Simulation summary

crystal  space group  case  experiment  method  result
L12 MnNi3  Pm-3m  -1% uniaxial strain along [111]  unstrained MnNi3 (Pm-3m): volume = 11.60 Å³/atom (diffraction)  PBE  volume per atom 11 Å³ per atom
SrAl2ZrO6  P4/mmm  -  -  PBEsol  harmonic mean of the directional hole effective masses 0.773 mₑ